Task: estimate the DFT-r2SCAN result for WPt9Cu2 (P4/mmm, tetragonal).
Answer: mean atomic volume 15 Å³ per atom

Task: estimate the r2SCAN+rVV10 result for Hg4Br (C2/m, monoclinic).
Answer: mean atomic volume 27 Å³ per atom

Q: What does r2SCAN+rVV10 give for PbSe (Cm, monoclinic)?
A: The mean atomic volume is 30 Å³ per atom.
Experimentally, PbSe (Fm-3m) has a volume of 28.45 Å³/atom (120 K, diffraction).

Q: What does DFT-r2SCAN give for MoCo2Ge3 (Pmc21, orthorhombic)?
A: The mean atomic volume is 14 Å³ per atom.

Q: What does r2SCAN+rVV10 give for C8H9NO2 (P21/c, monoclinic)?
A: The mean atomic volume is 9 Å³ per atom.

Task: estimate the DFT-r2SCAN result for Mg5In5Ga2 (C2/m, monoclinic).
Answer: mean atomic volume 22 Å³ per atom

Q: What does DFT-r2SCAN give for LaPdPtIn (P63mc, hexagonal)?
A: The mean atomic volume is 22 Å³ per atom.

Task: estimate the DFT-r2SCAN result for Rb2PbBe2F8 (R-3m, rhombohedral).
Answer: mean atomic volume 14 Å³ per atom

Q: What does DFT-r2SCAN give for Sc3Rh3Ge2As (P-62m, hexagonal)?
A: The mean atomic volume is 16 Å³ per atom.

Task: estimate the DFT-r2SCAN result for Sc3Mn2Ga6 (Pnma, orthorhombic).
Answer: mean atomic volume 17 Å³ per atom
In the lab, it shows a volume of 16.56 Å³/atom (diffraction).

Task: estimate the DFT-r2SCAN result for TiMoMn4 (F-43m).
Answer: mean atomic volume 14 Å³ per atom

Task: estimate the DFT-r2SCAN result for Y3Ru2Si4 (C2/m, monoclinic).
Answer: mean atomic volume 19 Å³ per atom